| crystal | symmetry | system | functional | result | experimental value |
|---|---|---|---|---|---|
| KRb3Pt2H4 | #115 | - | AM05 | V/N 26.5 A^3/atom | - |
| HGaO2 | #166 | constrained to the HAlO2 lattice | vdW-DF-C09 | calculated VBM–CBM gap 4.47 eV | HGaO2 (Pnma): band gap 4.9 eV (nanostructure, UV-vis absorption) |
| CuIrS2 | #166 | - | DFT-r2SCAN | heat of formation -0.39 eV/atom | - |
| rhombohedral BaTiO3 | R3m | - | DFT (LDA) | calculated lowest direct bandgap 2.369 eV | BaTiO3 (tetragonal, P4mm): smallest direct gap 3.13 eV (single crystal, 298 K, from k^2 extrapolation, optical absorption edge) |